MoN2Ti in P-3m1, carbon dopant on a nitrogen site, 1 of 18 replaced by DFT-r2SCAN => lattice constant a 2.870 Å, lattice constant c 5.539 Å, mean distance from the doped site to its 6 nearest neighbours 2.155 Å, change in volume per atom 0.462 %
GaYb(110) surface in Pm-3m, 12.4 Å thick film by DFT-r2SCAN => work function 3.4 eV
Cu2S5Sr2U in C2/m by optPBE-vdW => largest spin moment on one atom 1.987 μB
Ag2BeSe3SiTe in P1 by DFT-PBEsol => onset of strong absorption (10 per μm) 2.080 eV, reflectance at 589 nm 36.34 %, refractive index at 589 nm 3.959, extinction coefficient at 589 nm 0.534, refractive index at 193 nm 1.900, extinction coefficient at 193 nm 2.025
Al9Cu2Pt4 in P-1, lithium dopant on a copper site, 1 of 4 replaced by DFT-PBEsol => substitution energy 0.6 eV
CdInLiSe3 in P1 by DFT-r2SCAN => shear modulus (Hill average) 14.78 GPa, Young's modulus (Hill average) 39.23 GPa, Poisson's ratio (Hill average) 0.327, longitudinal speed of sound in a polycrystal 3.457 km/s, transverse speed of sound in a polycrystal 1.752 km/s, elastic Debye temperature 194.7 K
Nb2Ru3Ti(110) surface in P4/mmm, 8.6 Å thick film by DFT-r2SCAN => surface energy 2.4 J/m²
ordered Cd0.6Hg0.4Se0.6S0.4 in Cm by DFT-PBEsol => energy of mixing from Cd3Hg2Se5 and Cd3Hg2S5 in the Imm2 structure 6.471 meV/atom
Y2Sc3InN6 in Pm, neutral Y vacancy (site 1 of 2), 24-atom cell by DFT-r2SCAN => mean outward shift of the defect site's first shell of neighbours 0.099 Å, largest shift of a host atom 0.179 Å
cubic cesium cadmium chloride, neutral vacancy on the cadmium sublattice, supercell of 40 atoms by DFT-HSE06 (remark: doubtful: the moment doesn't fit the electron count, so bands are partly filled on this k-mesh) => computed widest gap near the Fermi level 3.561 eV, computed gap between filled and empty levels 0.000 eV, net spin moment of the cell 0.750 μB, largest spin moment on one atom 0.055 μB; vs observed: undoped CsCdCl3 (P63/mmc): optical gap 4.75 eV (optical absorption)
HgSSe2Zn2(010) surface in Cm, 8.0 Å thick film by r2SCAN+D4+SOC => ionization energy 5.9 eV
tristrontium silicate in P4/ncc, selenium dopant on an oxygen site (5-fold site), 1 of 20 replaced by r2SCAN+D3(BJ)-ATM => computed widest gap near the Fermi level 4.246 eV, computed gap between filled and empty levels 4.246 eV
RhSn in P6_3/mmc by r2SCAN+SOC => density of states within about 0.2 eV of the Fermi level 0.366 states/eV per atom, mean Fermi velocity 8.078 10⁵ m/s
NaTi15Al8N8 in P3m1 by BLYP => density of states within about 0.4 eV of the Fermi level 0.456 states/eV per atom
MgPt3Ga3 in R-3 by DFT-r2SCAN => density of states within about 0.4 eV of the Fermi level 0.242 states/eV per atom
Ge2TaTi2 in P4/mbm, neutral vacancy on the tantalum sublattice, 30-site supercell, all Δμ = 0 relative to the elemental phases by DFT-r2SCAN => formation energy 2.9 eV
Y6GaTe5 in C2/m by DFT-r2SCAN => lattice constant a 7.530 Å, lattice constant b 13.04 Å, lattice constant c 7.525 Å
CaO2Zn(10-10) surface in P3_121, 11.0 Å thick film by DFT-HSE06 => computed band gap 3.7 eV
Cl6MnNi in P-31m, neutral interstitial hydrogen atom, supercell of 24 atoms by r2SCAN+rVV10 => net spin moment of the cell 16 μB, largest spin moment on one atom 3.660 μB
FGT in P6_3/mmc by r2SCAN+rVV10 => density of states within about 0.4 eV of the Fermi level 0.500 states/eV per atom, spin polarisation near the Fermi level -3.55 %, largest spin moment on one atom 2.825 μB; vs observed: ordered moment 1.625 μB (for Fe, saturation moment per Fe at 0 K)
Al4Au3Ca2Mg in P-4m2, neutral magnesium on the aluminum site (site 2 of 3), supercell of 30 atoms by DFT-r2SCAN => density of states within about 0.4 eV of the Fermi level 0.466 states/eV per atom
CoMn3(0001) surface in P6_3/mmc, 5.8 Å thick film by DFT (LDA) (remark: doubtful) => computed band gap 0.0 eV
PtFeO2, (11-20) film, about 8 Å thick (on the ordered crystal's own axes), with Co for the outermost Fe by DFT-PBEsol => density of states within about 0.2 eV of the Fermi level 0.933 states/eV per atom, spin polarisation near the Fermi level -30.09 %, largest spin moment on one atom 1.829 μB
YNi2Zn3 in P6/mmm, Lu substituting for Y, 1 in 6 by DFT-r2SCAN => density of states within about 0.4 eV of the Fermi level 0.564 states/eV per atom
Cl2GeY2, neutral chlorine on the germanium site in a sheet, supercell of 45 atoms by DFT (LDA) => work function 4.3 eV
tantalum arsenide in I4_1md, tungsten dopant on an arsenic site, 25% W doping by SG4 => computed gap between filled and empty levels 0.000 eV
As3In5S3 in Pm, neutral vacancy on the arsenic sublattice (site 2 of 2), 33-site supercell, all Δμ = 0 relative to the elemental phases by PET-OMat-S+D3(BJ) (machine-learned potential) => formation energy 1.9 eV
S2Sc6Se3Si in C2/m, bismuth dopant on a scandium site (site 2 of 2), 1 of 18 replaced by DFT-r2SCAN => substitution energy 4.5 eV
AuSn in Pnma by PET-OMAD-S (machine-learned potential) => formation energy -0.2 eV per atom; vs observed: AuSn (hexagonal, P63/mmc): formation enthalpy -30.5 kJ/mol (298 K)
ordered Na0.5Li0.5TiIrSn in P-4m2 by DFT-r2SCAN => onset of strong absorption (10 per μm) 1.708 eV, reflectance at 589 nm 57.34 %, refractive index at 589 nm 6.050, extinction coefficient at 589 nm 2.649, refractive index at 193 nm 1.833, extinction coefficient at 193 nm 2.196
F6HHgLi2(100) surface in C2/m, 11.2 Å thick film by HSE03+SOC => ionization energy 8.1 eV
ordered In0.875Ga0.125P0.5As0.5 in Pmm2, neutral phosphorus self-interstitial, supercell of 32 atoms by DFT-HSE06 => computed widest gap near the Fermi level 0.694 eV, computed gap between filled and empty levels 0.694 eV, net spin moment of the cell 1 μB, largest spin moment on one atom 0.171 μB